| Crystal | Symmetry | Method | Atomic volume [A^3/atom] | measured |
|---|---|---|---|---|
| germanium(II) selenide (GeSe) | Cmc21 | r²SCAN+rVV10 | 22.8 | GeSe (Pnma): volume 22.57 Å³/atom (diffraction) |